DFT results

[DFT (r2SCAN)] Mn4NiSb4 (space group I4/m, #87): average volume per atom = 21 Å^3/atom
[DFT (r2SCAN)] Pd4AuIn (space group C2/m, #12): average volume per atom = 16 Å^3/atom
[r²SCAN+rVV10] V2O5 (space group I-4, #82): average volume per atom = 11 Å^3/atom [measured: V2O5 (Pmmn): volume 12.65 Å³/atom (diffraction)]
[DFT (r2SCAN)] Ag2Au8Al (space group C2/m, #12): average volume per atom = 17 Å^3/atom